- Tl2SrPb2Se4 in C2/m: SevenNet-l3i5 (machine-learned potential) (remark: doubtful: it relaxed to a cell whose proportions differ from the given one's by over 8%) atomic volume 34.2 Å³ per atom
- In3BN3P in P3m1: HSE06 atomic volume 14.7 Å³ per atom
- Mg3BN3 in P4/mmm: LDA atomic volume 10.3 Å³ per atom; vs lab value: Mg3BN3 (P63/mmc): volume = 12.46 Å³/atom (diffraction)
- Al3B2As5 in R3m: PET-MAD-S 1.6 (machine-learned potential) atomic volume 19.2 Å³ per atom
- Cd2HgZnS4 in P3m1: MACE-MPA-0 (machine-learned potential) atomic volume 24.9 Å³ per atom
- SrMgZn2F8 in Cmmm, +0.8% biaxial strain in the (001) plane: r2SCAN atomic volume 13.2 Å³ per atom
- SnSi3 in R-3m, -1.5% (0001) biaxial strain: r2SCAN atomic volume 23.0 Å³ per atom
- Ca8CoPt in Fm-3m: r2SCAN atomic volume 34.9 Å³ per atom
- Mg2CuGaSe4 in I-42m: PET-OMat-S (machine-learned potential) atomic volume 24.7 Å³ per atom
- LuBiO3 in R-3, P = 4 GPa: PET-OMAD-S (machine-learned potential) atomic volume 14.3 Å³ per atom
- Pb4SeTe3 in Cmmm: LDA atomic volume 31.0 Å³ per atom
- RhCu in P4mm: vdW-DF atomic volume 13.8 Å³ per atom
- CGe2Pb4Si in I-42m: PET-MAD-S 1.6 (machine-learned potential) atomic volume 27.8 Å³ per atom
- ScY2P in R-3m: TPSS atomic volume 27.3 Å³ per atom
- ZnCu2 in Fd-3m: PBEsol atomic volume 12.7 Å³ per atom
- Hf2WSi6 in C222: rSCAN atomic volume 15.1 Å³ per atom
- BSi2P in I-42d: TPSSh atomic volume 15.1 Å³ per atom
- TiSn3S3Se5 in P3m1, +1.6% uniaxial strain along [1-100]: optPBE-vdW atomic volume 25.7 Å³ per atom
- SrPd2Zn in R-3m: r2SCAN+SOC atomic volume 21.7 Å³ per atom
- InGa3Sb3As in Pmm2: r2SCAN atomic volume 28.7 Å³ per atom
- Au2CuPd2Sn in R3m: r2SCAN atomic volume 17.3 Å³ per atom
- TiZrGe in Ima2: r2SCAN atomic volume 18.2 Å³ per atom
- NiCo2Cd3 in P4/mmm: PET-OMat-S (machine-learned potential) atomic volume 15.3 Å³ per atom
- cubic CdSe in F-43m: PBEsol atomic volume 28.1 Å³ per atom; vs lab value: CdSe (P63mc): volume = 28.05 Å³/atom (diffraction)